Simulation summary

NiMnO2(OH)2 (P21/c) by r2SCAN → bulk modulus B 184 GPa
H4P2O3 (P1) by r2SCAN+D4 → crystallographic density Dx 1.76 g/cm3, energy relative to competing phases 90 meV per atom
CuBrCl8 (P1) by PBE → largest atomic magnetic moment 0.65 Bohr magnetons, Js 0.00 T, ferromagnetic stabilization energy relative to the lowest competing magnetic order 0.0 meV per magnetic atom
HgZn(SeCN)4 (I-4) by r2SCAN → V/N 22 Å³ per atom; vs expt.: volume 21.32 Å³/atom (293 K, diffraction)
Eu3(BO3)2 (R-3) by r2SCAN → E_f -3.0 eV per atom
Lu2MnCo3 (R-3m) by r2SCAN → crystallographic density Dx 10.43 g/cm3, cohesive energy per atom 4.55 eV per atom, electronic DOS g(EF) 0.59 per eV per atom
Cu5Co3O8 (R-3m) by r2SCAN → crystallographic density Dx 6.47 g/cm3, energy relative to competing phases 32 meV per atom, cohesive energy per atom 4.52 eV per atom
Ta5WC4 (P63/mmc) by r2SCAN → shear modulus 155 GPa, Young's modulus E 396 GPa